Calculated properties

crystal	space group	system	observed	functional	result
orthorhombic TiNiSi	#62	-1% biaxial strain in the (010) plane	unstrained TiNiSi (Pnma): volume 13.19 Å³/atom (diffraction)	SevenNet-l3i5 (machine-learned potential)	volume 13 Å³/atom
monoclinic HfZr2TiO8	#3	+2.25% shear strain between [010] and [001]	-	DFT-PBEsol	electron effective mass 0.83 m_e
cubic ordered Si0.875Ge0.125	#215	-	-	GFN1-xTB (tight binding)	bulk modulus 82 GPa
Ca2HfVO6	P4/mmm	-	-	PET-OMat-S (machine-learned potential)	lowest optical phonon at the zone centre (negative if imaginary) -155.5 cm⁻¹